With SCAN, we obtain for zinc-blende InP (F-43m) (pressurized to 4 GPa) a volume of 24.2 Å³ per atom. In the lab, InP (F-43m) at ambient pressure shows a volume of 25.27 Å³/atom (diffraction). Calculations on alpha-Sn (Fd-3m) (at 6 GPa) with GFN1-xTB (tight binding) yield a volume of 31.6 Å³ per atom. Experiment gives Sn (Fd-3m) at ambient pressure a volume of 34.19 Å³/atom (diffraction). Calculations on LaI (P63/mmc) with DFT-r2SCAN yield a volume of 33.5 Å³ per atom. In the lab, it shows a volume of 32.46 Å³/atom (diffraction). Calculations on hcp Re (P63/mmc) (-1.2% biaxial strain in the (0001) plane) with DFT-r2SCAN yield a volume of 14.4 Å³ per atom. When unstrained Re (P63/mmc) is measured, the volume is 14.71 Å³/atom (diffraction). With PET-OMAD-S (machine-learned potential), we obtain for cubic In4P3As (P-43m) a volume of 26.1 Å³ per atom. With vdW-DF-C09, we obtain for MgCdTe2 (R3m) a volume of 34.4 Å³ per atom. With vdW-DF-C09, we obtain for hexagonal LaScO3 (P-6m2) (pressurized to 1.5 GPa) a volume of 18.2 Å³ per atom. Experimentally, LaScO3 (Pnma) at ambient pressure has a volume of 13.31 Å³/atom (diffraction). Calculations on B2 AgCd with PET-OMAD-S (machine-learned potential) yield a volume of 18.1 Å³ per atom. When it is measured, the volume is 18.46 Å³/atom (diffraction). Calculations on fcc Ir with GFN1-xTB (tight binding) yield a volume of 15.2 Å³ per atom. When Ir (Fm-3m) is measured, the volume is 14.15 Å³/atom (diffraction). With DFT-r2SCAN, we obtain for rhombohedral B2AsSb (R3m) ([0001] axis strained uniaxially by +1.5%) a volume of 16.1 Å³ per atom. With DFT-PBEsol, we obtain for InAl2N3 (P3m1) a volume of 12.1 Å³ per atom. With DFT-PBE, we obtain for RbKH2 (P4/mmm) a volume of 25.5 Å³ per atom. Calculations on antifluorite Li2Se ([001] axis strained uniaxially by -1.6%) with DFT-PBEsol yield a volume of 17.4 Å³ per atom. Measurements on unstrained Li2Se (Fm-3m) find a volume of 18.05 Å³/atom (diffraction). Calculations on 3R-CuAlO2 (pressurized to 16 GPa) with rigid-ion Morse (force field) yield a volume of 9.1 Å³ per atom. Experimentally, CuAlO2 (R-3m) at ambient pressure has a volume of 10.04 Å³/atom (diffraction). Calculations on CuBaAs (P-6m2) with DFT-PBEsol yield a volume of 24.1 Å³ per atom. With optB86b-vdW, we obtain for rock-salt SrS a volume of 27.1 Å³ per atom. In the lab, SrS (Fm-3m) shows a volume of 27.26 Å³/atom (diffraction). With PET-OMat-S (machine-learned potential), we obtain for AlBNAs (R3m) (-1% biaxial strain in the (0001) plane) a volume of 12.5 Å³ per atom. With PET-MAD-S 1.6 (machine-learned potential), we obtain for cubic perovskite CsCaCl3 a volume of 31.6 Å³ per atom. With MACE-MPA-0 (machine-learned potential), we obtain for tetragonal HfSiO4 (I4_1/amd) a volume of 11.0 Å³ per atom. Measurements on HfSiO4 (I41/amd) find a volume of 10.73 Å³/atom (diffraction). With DFT-PBE, we obtain for delta′-LiAl3 (Pm-3m) a volume of 16.3 Å³ per atom. Calculations on cubic ScPb3Se4 (Pm-3m) with DFT-PBEsol yield a volume of 26.6 Å³ per atom. Calculations on rhombohedral LiO3Br (R3m) with DFT-PBEsol yield a volume of 15.8 Å³ per atom. With DFT (LDA), we obtain for sinoite (Si2N2O) a volume of 11.8 Å³ per atom. Experiment gives it a volume of 11.70 Å³/atom (diffraction). With EAM (force field), we obtain for tetragonal Ti2Ag (I4/mmm) (+3% biaxial strain parallel to (001)) a volume of 18.2 Å³ per atom.